Simulation summary

Task: estimate the SevenNet-l3i5 (machine-learned potential) result for Ag₂AlY₃ [P4/mmm, tetragonal].
Answer: c44 33.10 GPa, Poisson's ratio (Hill) 0.352, polycrystalline longitudinal elastic wave velocity v_l 4.082 km s⁻¹, transverse sound velocity v_t of the polycrystalline aggregate 1.949 km s⁻¹ and elastic Debye temperature θ_D 226.0 K

Task: estimate the r²SCAN result for CaFeO₂ [C2/m, monoclinic].
Answer: mean density of states in a window of roughly ±0.4 eV centred on E_F 0.310 states/eV per atom, spin polarisation of the electronic states near the Fermi level -67.46 %, highest Γ-point phonon frequency of the simulation cell 569.6 cm-1 and maximum spin magnetic moment on a single atom 3.277 μB

Q: What does r²SCAN give for CoV [Pm3̄m, cubic]?
A: The computed VBM–CBM gap is 0.00 eV.

Q: What does r²SCAN give for IrLaNaSr₂ [P4/mmm, tetragonal] (in the unit cell of Sr₂CaLaIr)?
A: The average nearest-neighbor distance is 3.133 Å and the ⟨d⟩ from the Na site to its 12 NNs is 4.161 Å.

Task: estimate the PBEsol+D3(BJ) result for BiBr₆CsSr [P312, trigonal] ((112̄0) in-plane biaxial strain of +1.6%, no out-of-plane cell relaxation).
Answer: computed VBM–CBM gap 3.62 eV

Task: estimate the PET-MAD-S 1.6 (machine-learned potential) result for AsCdK [P4/nmm, tetragonal].
Answer: Tr(κ_L)/3 at room temperature 1.565 W/mK, phonon thermal conductivity κ_ph in the plane normal to c at room temperature 1.891 W/mK, c-axis component of the lattice thermal conductivity tensor at room temperature 0.913 W/mK and isotopically pure lattice thermal conductivity κ_pure at room temperature, averaged over x, y and z 1.572 W/mK

Task: estimate the PBE0 result for 1T-HfS₂ [P3̄m1, trigonal] ((0001) in-plane biaxial strain of +1.5%, no out-of-plane cell relaxation).
Answer: computed min. direct gap 3.511 eV

Task: estimate the r²SCAN result for AlB2-type B₂Hf [P6/mmm, hexagonal].
Answer: mean density of states in a window of roughly ±0.4 eV centred on E_F 0.093 states/eV per atom, unscreened plasma energy averaged over polarisation directions 4.835 eV, intraband plasma energy for polarisation parallel to the basal plane 4.917 eV, bare c-axis plasma frequency ω_p,c 4.667 eV, ⟨ρλ⟩ (orientational average) 21.69 10⁻¹⁶ Ω m² and product of resistivity and electron mean free path in the ab plane 20.97 10⁻¹⁶ Ω m²

In experiments on unstrained CKN (cubic, Fm-3m), the refractive index is 1.41 (at 589 nm).
Q: What does PBEsol give for orthorhombic CKN [Pmmn, orthorhombic] (+6.75% [001]/[100] shear strain)?
A: The lowest Γ-point phonon frequency excluding acoustic modes (imaginary reported as negative) is 52.21 cm-1, the average electronic part of the relative permittivity is 2.115 and the directionally averaged long-wavelength refractive index is 1.454.

Task: estimate the r²SCAN result for IrPO4 [I41md].
Answer: cell volume per atom 9.5 Å3/atom

Task: estimate the HSE06 result for Y₂Zn [I4/mcm, tetragonal].
Answer: computed VBM–CBM gap 0.00 eV

In experiments on unstrained AuSn (NiAs type, P63/mmc), a = 4.322, c = 5.523 Å (298 K) and the density is 11.6 g/cm³.
Q: What does r²SCAN give for δ-AuSn [P6₃/mmc, hexagonal] (+0.5% uniaxial deformation along [0001])?
A: The cell parameter a is 4.352 Å, the c lattice constant is 5.609 Å, the theoretical density is 11.39 g/cc, the average nearest-neighbor distance is 2.841 Å, the minimum first-shell coordination distance d_min of Au is 2.805 Å and the maximum distance from Au to its first-shell neighbors is 2.878 Å.

Q: What does HSE06 give for Cu4O3 [I41/amd]?
A: The magnetic moment per atom is 0.29 μ_B/atom.

Q: What does PBEsol give for AlIn₅Sb₆ [P3m1, trigonal]?
A: The cell volume per atom is 33.7 Å3/atom.

Task: estimate the rVV10 result for S₆Se₂Zr [C2/m, monoclinic].
Answer: E_form -0.44 eV per atom

Task: estimate the LDA result for Al₂NbPt [P4/mmm, tetragonal] (-0.75% uniaxial deformation along [001]).
Answer: mean density of states in a window of roughly ±0.2 eV centred on E_F 0.488 states/eV per atom and average Fermi velocity 4.150 10⁵ m/s

Q: What does r²SCAN give for LiSr2NTe [P4/mmm]?
A: The cell volume per atom is 23.9 Å3/atom.

Task: estimate the r²SCAN result for Hf3TiO8 [Immm] (remark: doubtful: two programs disagree under PBEsol).
Answer: static dielectric constant 53.8

Q: What does HSE06 give for GaMoZn₂ [P4/mmm, tetragonal]?
A: The cell volume per atom is 14.4 Å3/atom.

Q: What does PBEsol give for NiCuTe [F-43m] (at 5 GPa)?
A: The lowest Γ-point phonon frequency excluding acoustic modes (imaginary reported as negative) is 140.8 cm-1.

Q: What does SCAN give for Al2AsSb [P3m1]?
A: The computed VBM–CBM gap is 0.68 eV.

Q: What does r²SCAN give for F₆GeLiRb [P312, trigonal]?
A: The m_e* is 0.66 mₑ.

Q: What does r²SCAN give for HfNb₅ [Cmmm, orthorhombic] (in the unit cell of TaNb₅)?
A: The lowest Γ-point phonon frequency excluding acoustic modes (imaginary reported as negative) is 93.48 cm-1.

Q: What does HSE06 give for InGaAlAs3 [Cc]?
A: The mean interatomic distance between arsenic and its 4 nearest neighbouring atoms is 2.522 Å.

Task: estimate the HSE06 result for C₂Lu₃ [P3̄m1, trigonal].
Answer: c33 79.79 GPa, c44 9.74 GPa, Poisson's ratio (Hill) 0.277, polycrystalline longitudinal elastic wave velocity v_l 3.360 km s⁻¹, transverse sound velocity v_t of the polycrystalline aggregate 1.867 km s⁻¹ and elastic Debye temperature θ_D 229.4 K

Q: What does HSE06 give for HfTiO4 [I41md]?
A: The lowest Γ-point phonon frequency excluding acoustic modes (imaginary reported as negative) is 21.56 cm-1.

Q: What does mTASK give for Ti8Hg [I4/mmm]?
A: The mean density of states in a window of roughly ±0.2 eV centred on E_F is 0.964 states/eV per atom.

Q: What does r²SCAN give for CsLiNaS₄Ta [I4̄, tetragonal] (remark: without LO-TO splitting)?
A: The ω_max(Γ) is 437 cm-1.

Q: What does HSE06 give for Al₂Cu₃Mo [P4/mmm, tetragonal]?
A: The mean density of states in a window of roughly ±0.2 eV centred on E_F is 0.164 states/eV per atom.

Q: What does HSE03 give for L12 Fe₃Ga [Pm3̄m, cubic] (+1% equibiaxial strain in (001))?
A: The magnetic moment per atom is 2.10 μ_B/atom.

Experimentally, unstrained O3W (P21/c) has a volume of 13.24 Å³/atom (diffraction).
Q: What does HSE06 give for O₃W [Pbcm, orthorhombic] (+1.5% uniaxial deformation along [100])?
A: The cell volume per atom is 14.0 Å3/atom.

Q: What does r²SCAN give for Ni₂VZn [P4/mmm, tetragonal] (in the unit cell of VRu₂Zn)?
A: The bare c-axis plasma frequency ω_p,c is 3.257 eV, the ⟨ρλ⟩ (orientational average) is 13.30 10⁻¹⁶ Ω m², the product of resistivity and electron mean free path in the ab plane is 11.43 10⁻¹⁶ Ω m² and the ρλ along the c-axis is 19.78 10⁻¹⁶ Ω m².